Calculated properties

compound & symmetry & system & theory & remark & result & measured \\
\hline
ordered GaP0.5As0.5 & No. 160 & (11-20) surface, film thickness 7.8 Å & DFT-LDA & - & electron affinity 4.36 eV & - \\
epsilon-Ti2N & No. 136 & neutral vacancy on the titanium sublattice (V(Ti)), supercell size: 24 atoms, chemical potential limit: Ti-rich & GGA-PBEsol & - & formation energy 4.08 eV & - \\
MoSnSi & No. 153 & - & DFT-LDA & doubtful: it includes the strain energy of another functional's geometry & formation energy -0.07 eV per atom & - \\
BaB6 & No. 221 & cesium substituting for barium (Cs(Ba)), 1/4 substitution & GGA-PBEsol & doubtful & net spin moment of the cell 0.492 μB; largest spin moment on one atom 0.005 μB & - \\
La5YTa2O14 & No. 12 & - & MACE-MPA-0 (machine-learned potential) & - & elastic Debye temperature 416.1 K & - \\
rutile GeO2 & - & (100) surface, film thickness 11.1 Å & DFT-LDA & - & ionization energy 8.58 eV & - \\
La2Zn6Pb3Si & No. 187 & - & r2SCAN meta-GGA & - & density 8.095 g/cm³; mean distance to the nearest neighbour 2.821 Å; lattice constant a 5.903 Å; lattice constant c 8.971 Å; mean distance from Si to its 6 nearest neighbours 2.626 Å; mean distance from Pb to its 6 nearest neighbours 2.884 Å & - \\
Zn2SnO4 & Pbam & (010) surface, 4.9 Å film & GGA-PBE & - & electron affinity 4.57 eV & Zn2SnO4 (Fd-3m): electron affinity = 4.1 eV \\
NdGaO3 & No. 167 & - & GGA-PBEsol & - & largest spin moment on one atom 2.831 μB & NdGaO3 (Pnma): ordered moment = 1.1 μB (for Nd, roughly, below about 1 K, by neutron diffraction, on a powder) \\
GaAlNAs & P3m1 & - & GGA-PBEsol & - & volume 16.5 Å³ per atom & - \\
rutile VO2 & - & (100) surface, film thickness 11.3 Å & GGA-PBE & doubtful: it includes the strain energy of another functional's geometry & surface energy 0.56 J/m² & - \\
ordered Ge0.3Si0.7 & No. 44 & - & r2SCAN meta-GGA & - & bulk modulus 90 GPa & - \\
WSSe & - & chromium substituting for tungsten (Cr(W)) in a sheet, 14.3% Cr substitution & HSEsol & doubtful & electron affinity 3.69 eV & - \\
W4BO & No. 119 & (100) surface, film thickness 4.4 Å & DFT-LDA & - & density of states within about 0.2 eV of the Fermi level 0.639 states/eV per atom & - \\
Sc2YInO6 & No. 146 & - & GGA-PBEsol & - & electron effective mass 0.52 electron masses & - \\
Zr3N2 & No. 167 & tin substituting for zirconium (Sn(Zr)), 16.7% Sn substitution & GGA-PBE & - & lattice constant c 15.85 Å; mean distance from the doped site to its 4 nearest neighbours 2.703 Å; change in volume per atom 4.733 % & - \\
Ge2SSe & P21/m & sheet, 3 layers & WC & - & calculated smallest direct gap 1.131 eV & bulk Ge2SSe (alloy, Pnma): smallest direct gap = 1.38 eV (polarised absorption and photoreflectance) \\
3R-CuInO2 & - & (10-10) surface, film thickness 5.7 Å & GGA-PBEsol & doubtful & distance between the film's outermost nuclei 5.226 Å & - \\
YAlO3 perovskite & - & - & revPBE & - & calculated band gap 5.78 eV & - \\
Sc2InN3 & Immm & (010) surface, 4.6 Å film & GGA-PBE & - & electron affinity 2.65 eV & - \\
epsilon-HfH2 & I4/mmm & (100) surface, 5.2 Å film & optB88-vdW & - & density of states within about 0.2 eV of the Fermi level 0.306 states/eV per atom & - \\
Sc2CuGeN4 & No. 187 & (11-20) surface, film thickness 5.1 Å & vdW-DF & - & work function 3.87 eV & - \\
1T-CrTe2 & - & - & DFT-LDA & doubtful: it includes the strain energy of another functional's geometry & formation energy -0.07 eV per atom & - \\
Heusler TiCo2Sn & - & - & DFT-LDA & - & density of states within about 0.2 eV of the Fermi level 0.776 states/eV per atom; mean Fermi velocity 2.008 10⁵ m/s; spin polarisation near the Fermi level -12.48 %; largest spin moment on one atom 0.865 μB & ordered moment = 1.03 μB (for Co, Moment per Co) \\
AuCuSn2 & No. 164 & - & PET-MAD-S 1.6 (machine-learned potential) & - & elastic constant C44 31.16 GPa & - \\
AsSbSTe2 & R3m & sheet, 1 layer & PBE0@PBE & - & calculated smallest direct gap 1.851 eV & - \\
ordered Cs0.5K0.5 & No. 123 & - & GGA-PBE & - & density of states within about 0.2 eV of the Fermi level 0.879 states/eV per atom; mean Fermi velocity 5.226 10⁵ m/s & - \\
ordered Zr0.5Ti0.5N & No. 187 & - & DFT-LDA & doubtful: it includes the strain energy of another functional's geometry & formation energy -2.03 eV per atom & - \\
FeB & - & (001)-cut slab, about 8 Å thick, with nickel in place of the outermost iron & revPBE & - & magnetic moment 0.62 μB per atom & - \\
ZrO2 & - & (010)-cut slab, about 10 Å thick, with selenium in place of the outermost oxygen & HSE06@PBE & - & calculated band gap 3.02 eV & - \\
YScInN3 & No. 12 & - & r2SCAN meta-GGA & - & lattice constant a 10.39 Å; lattice constant b 4.736 Å; lattice constant c 6.671 Å; density 6.200 g/cm³; mean distance to the nearest neighbour 2.286 Å; β of the conventional cell 108.5 ° & - \\
La2Si3O9 & P63/m & - & HSE06 hybrid DFT & - & calculated widest gap near the Fermi level 6.295 eV; calculated gap between filled and empty levels 6.295 eV & - \\